| Crystal | Symmetry | Case | lab value | Theory | Remark | Result |
|---|---|---|---|---|---|---|
| intermetallic ScMnPd6 | P4/mmm | - | - | DFT-HSE06 | - | net spin moment 0.57 Bohr magnetons per atom |
| MgAg2SiSSe3 | Cm | - | - | PET-OMat-S (machine-learned potential) | - | B0 50 GPa |
| A15 V3Ir | Pm-3n | -2.4% biaxial strain in the (110) plane | - | DFT-PBEsol | - | strain energy per atom 22.84 meV/atom; average of the two in-plane principal stresses (tension taken as positive) -11.61 GPa |
| BaMgAg2Al | I-4m2 | - | - | MACE-MPA-0 (machine-learned potential) | - | cell volume per atom 25.5 Å³/atom |
| C5FeO5 | C2/c | under 4 GPa pressure | C5FeO5 (C2/c) at ambient pressure: volume = 16.01 Å³/atom (diffraction) | rVV10 | - | cell volume per atom 12.7 Å³/atom |
| RbCrI3 (rubidium chromium iodide) | C2/m | ferromagnetic (001) planes stacked antiferromagnetically | - | DFT-r2SCAN | - | net spin moment 0.00 Bohr magnetons per atom |
| intermetallic RuCo4NiTi2 | R-3m | - | - | DFT-r2SCAN | doubtful | E_f -0.19 eV/atom |
| AlGeTaO6 | P42nm | - | - | SevenNet-0 (machine-learned potential) | - | E_f -2.50 eV/atom |
| Ag3NO3Se | R3c | - | - | DFT-r2SCAN | - | calculated bandgap 0.90 eV |
| Cu2ZnSiTe4 | Aem2 | - | - | DFT-PBEsol | - | threshold energy for strong absorption (10 per micrometer) 1.281 eV; spectral reflectance at 589 nm 37.71 %; real refractive index (589 nm) 3.772; extinction coefficient at 589 nm 1.204; real refractive index (193 nm) 1.423; extinction coefficient at 193 nm 2.252 |
| intermetallic CoCu | P-3m1 | - | - | rSCAN | - | near-Fermi-level density of states (DOS, window half-width ≈ 0.2 eV) 0.570 states/eV per atom; spin polarization around the Fermi energy -54.99 %; largest on-site spin moment 1.946 Bohr magnetons |
| InS (indium sulfide) | Pnnm | under uniaxial strain of +0.5% in the [001] direction | unstrained InS (orthorhombic, Pnnm): electron mass = 0.4 m_e | DFT-r2SCAN | - | conduction-band effective mass 0.37 m_e |